Simulation summary

r2SCAN+rVV10 gives KAl(CO₃)₂ (R-3c) a modulus of rigidity of 40 GPa and a Young's modulus of 102 GPa.
hybrid DFT (HSE06) predicts that ordered Na₀.₅Li₀.₅BaF₃ (Cmc2₁) has a calculated smallest direct band-gap energy Eg,dir of 8.23 eV.
PET-OMat, quasi-harmonic to first order (on a structure that the potential relaxed and DFT didn't) gives KCuMn2O6 (Cmcm) a mean linear thermal expansivity at 300 K calculated with a machine-learned force field (MLFF) of 16.9 10⁻⁶/K, a Grüneisen γ (300 K, ML potential) of 1.02, an axial thermal expansivity along a at T = 300 K using a machine-learned force field of 8.1 10⁻⁶/K, a linear thermal expansion coefficient along the b axis at 300 K from a machine-learned potential of 4.0 10⁻⁶/K and a linear thermal expansion coefficient αc at 300 K calculated with a machine learning interatomic potential of 38.6 10⁻⁶/K.
HSEsol predicts that Mg4CdS5 (C2/m) has a calculated VBM–CBM gap of 3.0 eV.
Experimentally, RbCl (rocksalt, Fm-3m) has a band gap of 8.2 eV (80 K, direct, Γ15(3/2)-Γ1 interband threshold, optical absorption). hybrid DFT (HSE06) gives B2 rubidium chloride a calculated VBM–CBM gap of 6.5 eV.
r2SCAN+U gives Rb2InCrF6 (Fm-3m) a ρ of 4.19 g/cm³.
DFT (r2SCAN) gives V₃ReB₄ (Pmm2) an enthalpy of formation of -0.8 eV per atom.
DFT (r2SCAN) gives Mg₂Mn₃Ni₈Sn₃ (Pm-3m) an average volume per atom of 14 Å³/atom.
DFT-PBE predicts that Ba₃VTe₄Br (I4/mcm) has a magnetic moment of 0.2 μB per atom.
DFT (r2SCAN) gives LiLuO₂ (C2/m) a ρ of 7.67 g/cm³, an energy above the convex hull of competing phases of 35 meV atom⁻¹ and a cohesive energy Ec of 6.04 eV per atom.
DFT (r2SCAN) predicts that NiRhZnGa (I-4m2) has an enthalpy of formation of -0.5 eV per atom.
DFT (r2SCAN) predicts that FeVS2 (P-3m1) has a ρ of 4.53 g/cm³, an energy above the convex hull of competing phases of 66 meV atom⁻¹ and a cohesive energy Ec of 4.68 eV per atom.
In experiments on Li2CO3 (monoclinic, C2/c), the formation enthalpy is -1215.5 kJ/mol (298 K). DFT (r2SCAN) predicts that dilithium carbonate (Cc) has an enthalpy of formation of -2.0 eV per atom.
r2SCAN+rVV10 gives hexagonal antiperovskite Ba₃SbN a B0 of 31 GPa.
As measured, Fe2TiGa (Fm-3m) has a volume of 12.54 Å³/atom (diffraction). DFT-PBE gives Heusler Fe₂TiGa an average volume per atom of 12 Å³/atom.
DFT (r2SCAN) gives Pd4BiSb12 (Im-3) a ρ of 8.02 g/cm³, an energy above the convex hull of competing phases of 73 meV atom⁻¹, a cohesive energy Ec of 3.07 eV per atom and a DOS at EF of 0.56 per eV per atom.
DFT (r2SCAN) gives K₃NiO₄ (I-42m) a ρ of 2.70 g/cm³, an energy above the convex hull of competing phases of 146 meV atom⁻¹ and a cohesive energy Ec of 3.44 eV per atom.
In the lab, ZnTiO3 (R-3) shows a band gap of 3.1 eV. hybrid DFT (HSE06) predicts that ilmenite-type zinc metatitanate has a calculated VBM–CBM gap of 4.8 eV.
Measurements on ZrOS (P213) find a volume of 15.40 Å³/atom (diffraction). DFT (LDA) predicts that zirconium oxide sulfide (R-3m) (compare: structure) has a LDA equilibrium volume of 15.90 Å³/atom and a LDA-calculated formation enthalpy ΔHf at 0 K of -2.690 eV per atom.
r2SCAN+rVV10 predicts that 3R-tantalum carbosulfide has an average volume per atom of 16 Å³/atom.
hybrid DFT (HSE06) gives Sr₂PO₃F₃ (Cc) a calculated smallest direct band-gap energy Eg,dir of 7.43 eV.
r2SCAN+rVV10 gives RbLiSc2S4 (R-3m) a magnetic moment of 0.0 μB per atom.
DFT (r2SCAN) predicts that ThOs₂B₂ (I4/mmm) has a magnetic moment of 0.0 μB per atom.
DFT-PBE gives W₂Os₅B₄ (R-3m) an average volume per atom of 12 Å³/atom.
As measured, Pb3GeO5 (P21) has a volume of 16.69 Å³/atom (diffraction). DFT-PBE gives Pb₃GeO₅ (P2₁) an average volume per atom of 18 Å³/atom.
DFT-PBE predicts that ZrTi₂Al (Cmcm) has a ρ of 4.87 g/cm³, an energy above the convex hull of competing phases of 25 meV atom⁻¹, a cohesive energy Ec of 5.31 eV per atom and a DOS at EF of 0.68 per eV per atom.
r2SCAN with independent particles and HSE06's gap, where absorption reaches 1 per μm predicts that Li₃AuS₂ (P4₂/mcm) (gap: HSE06, wavelength: 1550, thickness: 500) (remark: by direct transitions alone, 0.61 eV above the indirect gap) has an E(α = 1 μm⁻¹) of 3.34 eV.
DFT (r2SCAN) gives MnZn (Pmma) a calculated VBM–CBM gap of 0.0 eV.
DFT (r2SCAN) predicts that Sc2ZrGe2 (P4/mbm) has an enthalpy of formation of -0.8 eV per atom.
Measurements on V2O5 (Pmmn) find a density of 3.357 g/cm³ and a cohesive energy of 5.68 eV per atom (atomization enthalpy at 298 K, from measured heats, thermochemical cycle). DFT (r2SCAN) gives B-vanadia a ρ of 3.95 g/cm³, an energy above the convex hull of competing phases of 91 meV atom⁻¹ and a cohesive energy Ec of 5.75 eV per atom.
r2SCAN+rVV10 predicts that HgTlSi₅As₃ (P3m1) has a modulus of rigidity of 18 GPa and a Young's modulus of 45 GPa.
hybrid DFT (HSE06) predicts that CuScSe2 (P3m1) has a calculated VBM–CBM gap of 1.5 eV.